Calculated properties

rhombohedral intermetallic Sr2La2MgIn3 (space group R3m) / r2SCAN / density of electronic states g(E) within roughly 0.4 eV on either side of the Fermi level 0.661 states/eV per atom / mixing enthalpy with respect to R-3m La4MgIn3 and R-3m Sr4MgIn3 16.11 meV/atom
tetragonal intermetallic CaMgBi (space group I4/mmm), (100) surface plane, slab thickness = 9.0 Å / LDA (remark: doubtful: it includes the strain energy of another functional's geometry) / surface formation energy 0.92 J/m²
alpha-copper(II) orthovanadate (space group P-1), tantalum substituting for vanadium (Ta_V), 1 out of 4 / PBEsol / density of electronic states g(E) within roughly 0.4 eV on either side of the Fermi level 0.246 states/eV per atom / DOS spin polarization near EF -23.20 % / total spin moment ms of the cell 3.923 μ_B / maximum atom-resolved spin moment 0.588 μ_B
orthorhombic zirconium nitride Zr3N2 (space group Immm), (100) surface plane, slab thickness = 9.8 Å / r2SCAN+SOC / surface formation energy 2.63 J/m²
monoclinic S2 Se2 V5 (space group C2/m), (001) surface plane, slab thickness = 12.9 Å / HSE06 / density of electronic states g(E) within roughly 0.2 eV on either side of the Fermi level 0.457 states/eV per atom
HfNiGe (space group F-43m), neutral Ge vacancy, 24-atom cell / HSE06 / calculated ε(lowest unoccupied) − ε(highest occupied) 0.090 eV
monoclinic potassium sodium indium arsenide K2NaInAs2 (space group C2/c), neutral potassium-on-indium antisite (KIn), 24 atoms per supercell / HSE06 (remark: doubtful) / total spin moment ms of the cell 2 μ_B
NiAs-type magnesium telluride (space group P63/mmc), rhenium substituting for magnesium (ReMg), 1 out of 18 / PBEsol / total spin moment ms of the cell 0.995 μ_B / maximum atom-resolved spin moment 0.778 μ_B
Ag6Cu (space group R-3) / r2SCAN / density of electronic states g(E) within roughly 0.2 eV on either side of the Fermi level 0.255 states/eV per atom
monoclinic H6 Li2 O1 S3 (space group Cm) / HSEsol / calculated band gap Eg 4.69 eV
MoAs2 (space group P21) / PBEsol / cell volume per atom 16.7 Å3/atom; vs lab value: MoAs2 (C2): volume 16.77 Å³/atom (diffraction)
tetragonal intermetallic IrRhIn2 (space group P4/mmm), neutral indium-on-rhodium antisite (InRh), 32 atoms per supercell / r2SCAN / mean radial shift ⟨Δr⟩ of the defect's first neighbours (negative if inward) 0.035 Å / maximum host-atom displacement Δr_max 0.133 Å